formula & space group & case & theory & remark & result & lab value \\
\hline
Te3MoO12 & Im-3m & - & SCAN & doubtful & hole effective mass (harmonic mean over directions) 1.266 mₑ & - \\
TaSnS4 & - & two-dimensional structure & PBEsol & - & electronic density of states near the Fermi level (within about 0.2 eV) 0.414 states/eV per atom & - \\
CdHgS2 & P-4m2 & - & r²SCAN & without LO-TO splitting & highest Γ-point phonon frequency 279 cm-1 & - \\
VNb2TaO8 & Pm & +2.25% shear deformation between [010] and [100] & PBEsol & - & electronic density of states near the Fermi level (within about 0.4 eV) 0.486 states/eV per atom; DOS spin polarization near EF 34.51 %; maximum local spin moment 1.771 Bohr magnetons; E_strained − E_unstrained 1.652 meV per atom; shear stress τ 2.066 GPa & - \\
Ge2SbGaTe5 & P3m1 & biaxial ε∥ = +1.2%, (0001) plane & rev-vdW-DF2 & - & E_strained − E_unstrained 1.547 meV per atom; mean in-plane normal stress in the tension-positive convention 0.759 GPa & - \\
Pb5Ge7 & C2 & - & PET-OMat-S (machine-learned potential) & doubtful: it relaxed to a cell whose proportions differ from the given one's by over 8% & shear modulus (VRH average) 4.42 GPa; aggregate Young's modulus Y (VRH) 12.77 GPa; Poisson's ratio (Hill) 0.446; polycrystalline longitudinal elastic wave velocity vl 2.380 km/s; polycrystalline transverse sound velocity 0.742 km/s; θD from elastic constants 84.26 K & - \\
GeSe (germanium monoselenide) & - & two-dimensional structure, εyy = +2%, other strain components zero, y in-plane and ⊥ shortest lattice vector & r²SCAN & - & VBM depth below vacuum 4.41 eV & - \\
KMnZrF7 & Cmcm & - & PBE+U & - & E_f -3.62 eV per atom & - \\
CoSe (cobalt(II) selenide) & P63/mmc & [0001] axis strained uniaxially by -1.2% & r²SCAN & - & average volume per atom 14.3 Å³ per atom & unstrained CoSe (P63/mmc): volume 15.12 Å³/atom (diffraction) \\
GeScSb3Te7 & P3m1 & - & rev-vdW-DF2 & - & average volume per atom 31.1 Å³ per atom & - \\
TaC (tantalum monocarbide) & P3m1 & - & rVV10 & - & electronic density of states near the Fermi level (within about 0.2 eV) 0.684 states/eV per atom & - \\
rock-salt calcium selenide & Fm-3m & [110] axis strained uniaxially by -0.75% & PET-OMat-S+D3(BJ) (machine-learned potential) & - & average volume per atom 25.3 Å³ per atom & - \\
CdHgSTe & R3m & biaxial ε∥ = -1.5%, (0001) plane & Stillinger-Weber (force field) & without LO-TO splitting & highest Γ-point phonon frequency 336 cm-1 & - \\
CuBi2LaSe5 & P3m1 & - & PBE+D3(BJ) & - & average volume per atom 26.9 Å³ per atom & - \\
ScInN2 & P4/mmm & - & r2SCAN0 & - & calculated minimum direct band gap 3.176 eV & - \\
Mg2PI & R3m & - & PET-OMat-S+D3(BJ) (machine-learned potential) & - & lowest optical phonon frequency at Γ (imaginary shown as negative) 46.76 cm-1 & - \\